Computed values

| Crystal | Symmetry | Case | Theory | Calculated band gap [eV] | measured |
|---|---|---|---|---|---|
| LiRh2Ga | Fm-3m | - | DFT-HSE06 | 0.0 | - |
| SnGe2S5Te | P1, triclinic | - | DFT (LDA) | 0.0 | - |
| ScSbO4 | Cmmm, orthorhombic | uniaxial strain ε = +1.6% along [010] | RS-DDH | 3.9 | - |
| RbKZnO2 | I4mm, tetragonal | - | DFT-HSE06 | 3.4 | - |
| beta-TaNO | P21/c, monoclinic | - | DFT-r2SCAN | 2.3 | band gap 2.5 eV |
| MgGe2I6 | C2/m, monoclinic | - | DFT-HSE06 | 2.9 | - |
| Ba2AsCl | P4/mmm, tetragonal | - | DFT (LDA) | 0.0 | - |
| SrAl2Te4 | I422, tetragonal | biaxially strained by -2.25% in the (001) plane | DFT-HSE06 | 2.2 | - |
| CaZnOS | P63mc, hexagonal | +1.5% axial strain along [11-20] at fixed cross-section | DFT-PBEsol | 2.7 | CaZnOS (P63mc): optical gap 4.5 eV (the peak of the host exciton's band, not its onset, at 10 K, by luminescence excitation spectroscopy, on a powder) |
| CdZnS2 | P-4m2, tetragonal | - | DFT-PBEsol | 1.4 | - |
| KNa2POS3 | Cm, monoclinic | biaxially strained by +4.5% in the (001) plane | vdW-DF3-opt1 | 3.1 | - |
| Mg2SnGeN4 | Pmn21, orthorhombic | uniaxial strain ε = -1.5% along [100] | DD-RSH-CAM | 3.4 | - |